Calculated properties

Formula; Space group; Case; experiment; Theory; Cell volume per atom [Å^3/atom]
Na4AgAlSn2; C2/m; -1% uniaxial deformation along [001]; -; PET-OMAD-S (machine-learned potential); 25.9
B2 TiRu; Pm-3m; -; volume 14.42 Å³/atom (diffraction); GGA-PBEsol; 14.1
SrHgPBr; Pmm2; -1% uniaxial deformation along [001]; -; GGA-PBE; 31.6
wurtzite InN; -; -; volume 15.39 Å³/atom (diffraction); GGA-PBE; 16.3